Sr2Pt3O8 (R-3m), at 300 K by r²SCAN → a-axis lattice thermal conductivity of a single 100 nm grain 12 W/m-K, b-axis lattice thermal conductivity of a single 100 nm grain 12 W/m-K, c-axis lattice thermal conductivity of a single 100 nm grain 6.0 W/m-K
KO12Sb3Zn4 (#146) by r²SCAN → average volume per atom 12.5 A^3/atom; vs measured: volume 12.44 Å³/atom (293 K, diffraction)
rocksalt strontium monosulfide, n-type conduction by r2SCAN with spin–orbit coupling → 900 K Seebeck coefficient when doped to 1e+18 carriers per cubic centimeter -640 μV/K, 900 K Seebeck coefficient when doped to 1e+19 carriers per cubic centimeter -442 μV/K, 900 K Seebeck coefficient when doped to 1e+20 carriers per cubic centimeter -249 μV/K, 900 K Seebeck coefficient when doped to 1e+21 carriers per cubic centimeter -90 μV/K
Ca(OTf)2 (#148) by r2SCAN+rVV10 → first moment of the normalized calcium partial phonon density of states 224 cm⁻¹, first moment of the normalized carbon partial phonon density of states 968 cm⁻¹, first moment of the normalized sulfur partial phonon density of states 674 cm⁻¹, first moment of the normalized oxygen partial phonon density of states 497 cm⁻¹, first moment of the normalized fluorine partial phonon density of states 373 cm⁻¹
α-sodium metathioantimonite, hole carriers by r2SCAN with spin–orbit coupling → 300 K Seebeck coefficient when doped to 1e+18 carriers per cubic centimeter 388 μV/K, 300 K Seebeck coefficient when doped to 1e+19 carriers per cubic centimeter 200 μV/K, 300 K Seebeck coefficient when doped to 1e+20 carriers per cubic centimeter 66 μV/K, 300 K Seebeck coefficient when doped to 1e+21 carriers per cubic centimeter 33 μV/K
KMoO6P (#70) by r²SCAN → ν of the strongest IR band 894 cm⁻¹, integrated molar absorption coefficient of the strongest IR band 1613 km/mol, IR intensity summed over all modes 7801 km/mol, maximum polar LO phonon wavenumber 1202 cm⁻¹
3C-IrO3Sr by r²SCAN → mean onsite force constant of the strontium atoms 129 N/m, mean onsite force constant of the iridium atoms 462 N/m, mean onsite force constant of the oxygen atoms 165 N/m
Li2P2S6 (C2/m), electrons by HSE06 with spin–orbit coupling → 600 K Seebeck coefficient when doped to 1e+18 carriers per cubic centimeter -666 μV/K, 600 K Seebeck coefficient when doped to 1e+19 carriers per cubic centimeter -468 μV/K, 600 K Seebeck coefficient when doped to 1e+20 carriers per cubic centimeter -273 μV/K, 600 K Seebeck coefficient when doped to 1e+21 carriers per cubic centimeter -110 μV/K
Co13Pt3 (#187) by r²SCAN → Co RMS displacement per axis at 298 K 0.077 Å, Pt RMS displacement per axis at 298 K 0.066 Å
B2 InNi by r²SCAN → intrinsic resistivity at 300 K 8.7 uOhm cm
MgO12Ru2Sr6 (#12), 300 K by r²SCAN → median mean free path Λ of thermal energy carriers 30 nm, median phonon group velocity (heat-carrying modes) 3.3 km s⁻¹, median lifetime of heat-carrying phonons 9.5 ps
TiNbO4 (C2/m) by r2SCAN+U → E_hull 0.0 meV per atom, crystallographic density D_x 4.31 g cm⁻³